DFT results

| Formula | Symmetry | Case | expt. | Method | Remark | Calculated band gap Eg [eV] |
|---|---|---|---|---|---|---|
| zinc-blende InSb | F-43m | +1.2% uniaxial strain along [110] | unstrained InSb (zincblende, F-43m): band gap = 0.18 eV (298 K) | LDA | - | 0.0 |
| RbYSnBr6 | P312 | - | - | HSE06 | - | 4.3 |
| cubic SnH4 | I-43m | - | - | DD-RSH-CAM | - | 8.9 |
| tetragonal NaMg2AlS4 | I-42m | +1.2% biaxial strain in the (100) plane | - | HSE06 | - | 4.4 |
| LaSe2 | Immm | +0.75% biaxial strain in the (010) plane | LaSe2 (P21/c): band gap = 1.06 eV (film, optical transmission) | HSE06 | - | 1.9 |
| IrRh3 | I4/mmm | - | - | HSE06 | - | 0.0 |
| monoclinic V4CN3 | P2/m | on the lattice of Nb4CN3 | - | HSE06 | - | 0.0 |
| monoclinic Na2ZnSiSe2S2 | C2 | - | - | DSH | - | 4.6 |
| tetragonal LaFe2C2 | I4/mmm | +4.5% biaxial strain in the (001) plane, other dimensions held | - | LDA | - | 0.0 |
| Ba2RuH6 | Fm-3m | - | - | PBEsol | - | 1.8 |
| orthorhombic Y2Co2Cu | Immm | - | - | HSEsol | - | 0.0 |
| anti-ThCr2Si2-type Gd2BiO2 | - | +0.5% uniaxial strain along [001] | - | PBEsol+SOC | - | 0.0 |
| monoclinic BaSrTiTe4 | P2_1/m | - | - | evGW0@r2SCAN | - | 2.5 |
| cubic BeO2 | Pa-3 | -1% biaxial strain in the (001) plane | - | HSE06 | - | 6.5 |
| trigonal CaIrRhO6 | P312 | - | - | HSE06 | - | 0.0 |
| tetragonal Mg3BN3 | P4/mmm | - | - | AK13 | - | 1.8 |
| NiGa2Se4 | I-42m | - | - | MGGAC | - | 0.0 |
| tetragonal Sc2CoAg | P4/mmm | at 3 GPa | - | PBEsol+DMFT | - | 0.0 |
| tetragonal Nb7Cu | P4/mmm | - | - | HSE06 | - | 0.0 |
| orthorhombic MgCd3SeTe3 | Pmm2 | - | - | HSE06 | - | 1.7 |
| tetragonal SrZrO2S | P4mm | - | - | HSE06 | - | 4.2 |
| Co2NiCdN | P4/mmm | - | - | LDA | - | 0.0 |
| rhombohedral Mg2GaBiO6 | R3 | - | - | QSGW | - | 3.9 |
| tetragonal CaPb2SnTe4 | P4/mmm | -1.2% biaxial strain in the (001) plane | - | rMGGAC | doubtful: the run may have ended in a false, metastable or unconverged electronic or spin state | 1.0 |